3R-MoSSe [R3m] / GFN1-xTB (tight binding) (remark: doubtful: it relaxed to a cell whose proportions differ from the given one's by over 8%) / computed widest gap in the density of states around EF 1.041 eV / computed HOMO-LUMO gap 1.041 eV [measured: MoSSe (P3m1): band gap = 1.96 eV (film, 1 layer, 13 K, scanning tunnelling spectroscopy)]